Calculated properties

wurtzite-derived N4WZn3, Bi(Zn) defect (site 2 of 2), sublattice concentration 1/12; r²SCAN0 (remark: doubtful); calculated widest gap near the Fermi level 1.695 eV [measured: undoped N4WZn3 (Pmn21): band gap = 4.0 eV (powder, diffuse reflectance)]
Ruddlesden-Popper Ba2O4Zr, Ca(Zr) defect, sublattice concentration 1/5; r²SCAN+rVV10; calculated widest gap near the Fermi level 3.694 eV; calculated gap between filled and empty levels 0.000 eV
AgBC4N4 (P-43m); DD-PBE0; calculated widest gap near the Fermi level 8.673 eV; calculated gap between filled and empty levels 8.673 eV
K2ThAu2Te4 (C2/m); r2SCAN; calculated widest gap near the Fermi level 1.190 eV; calculated gap between filled and empty levels 1.190 eV
Cd5HgMgTe7 (P1); evGW0@r²SCAN; calculated widest gap near the Fermi level 1.453 eV; calculated gap between filled and empty levels 1.453 eV
ilmenite-type MgGeO3 (R-3), S substituting for O, 1 in 24; r²SCAN+D3(BJ); calculated widest gap near the Fermi level 3.896 eV; calculated gap between filled and empty levels 3.896 eV [measured: undoped MgGeO3 (Pbca): optical gap = 5.68 eV (polycrystal, 295 K, diffuse reflectance)]
NaO6Sr3Ta (R-3c); r2SCAN; calculated widest gap near the Fermi level 4.400 eV; calculated gap between filled and empty levels 4.400 eV
Sn4GeTe5 (I4); HSE06; calculated widest gap near the Fermi level 0.948 eV; calculated gap between filled and empty levels 0.948 eV